Calculated properties

WC (space group P63mc) by DFT (PBE) -> average volume per atom 12 Å3/atom; vs experiment: WC (P-6m2): volume 10.32 Å³/atom (diffraction)
2H-SiC (space group P63mc), -0.75% biaxial strain in the (0001) plane by DFT (PBEsol) -> strain energy 2.363 meV atom⁻¹, average in-plane normal stress (+ tensile, − compressive) -4.665 GPa
tetragonal SnSiGe2 (space group P-4m2) by MACE-MPA-0 (machine-learned potential) -> Hill shear modulus 23.16 GPa, VRH Young's modulus 61.17 GPa, c11 88.79 GPa, c12 34.69 GPa, c13 45.95 GPa, c33 80.31 GPa
monoclinic Co6AsP (space group C2) by DFT (PBEsol) -> average volume per atom 11 Å3/atom
trigonal Al2AsBi (space group P3m1), on the lattice of Al2AsSb by DFT (PBE) (remark: doubtful) -> c13 32.61 GPa, c33 119.6 GPa, c44 21.82 GPa
CoPdGeSi (space group P21) by DFT (PBE) -> mean Pd-site bond distance (CN = 13) 2.795 Å
rhombohedral RhCo4 (space group R-3m), +0.5% uniaxial strain along [0001] by DFT (PBEsol) -> DOS within ~0.2 eV of E_F 1.277 states/eV per atom, electron spin polarization in an energy window around E_F -41.47 %, largest local magnetic moment (spin contribution) 1.719 Bohr magnetons, strain energy 0.275 meV atom⁻¹, uniaxial stress (+ tensile, − compressive) 1.946 GPa
monoclinic GaAl7N8 (space group Pm) by DFT (PBEsol) -> a 7.371 Å, lattice constant b 3.122 Å, c-axis length 7.373 Å, calculated density 3.638 g/cm3, nearest-neighbor distance averaged over all atoms 1.894 Å, cell angle beta (conventional cell) 94.30 degrees
tetragonal EuAu2Al2 (space group P4/nmm) by PBE+U -> magnetization M 0.0 Bohr magnetons per atom
pyrochlore lanthanum dititanate (space group Fd-3m), +2% biaxial strain in the (001) plane by DFT (PBE) -> electron effective mass 0.93 mₑ
rhombohedral ZrMoN2 (space group R-3m), +1.5% biaxial strain in the (10-10) plane, other dimensions held by DFT (PBE) -> nearest-neighbor distance averaged over all atoms 2.240 Å, min. Zr–1NN distance 2.247 Å, largest Zr–ligand distance in the first coordination shell 2.264 Å
hexagonal Co3NiCu3Ag (space group P-6m2) by PET-OMat-S (machine-learned potential) (remark: without LO-TO splitting) -> ω_max(Γ) 270 cm^-1
rhombohedral AlB4As5 (space group R3m) by PET-MAD-S 1.6 (machine-learned potential) -> Hill shear modulus 87.87 GPa, VRH Young's modulus 207.7 GPa, c11 224.7 GPa, c12 39.41 GPa, c13 43.54 GPa, c33 282.9 GPa
2H-SnS2 (space group P-3m1) by revPBE+D3(BJ) -> softest optical mode frequency at q = 0 (negative if unstable) 208.0 cm^-1
monoclinic Mo3Nb2Cr3N8 (space group Pm) by MACE-MPA-0 (machine-learned potential) (remark: not the ground state; doubtful: it relaxed to a cell whose proportions differ from the given one's by over 8%) -> average volume per atom 10 Å3/atom
NaTlO (space group P63mc), +1% biaxial strain in the (0001) plane, other dimensions held by DFT (PBEsol) -> calculated E_g^dir 1.500 eV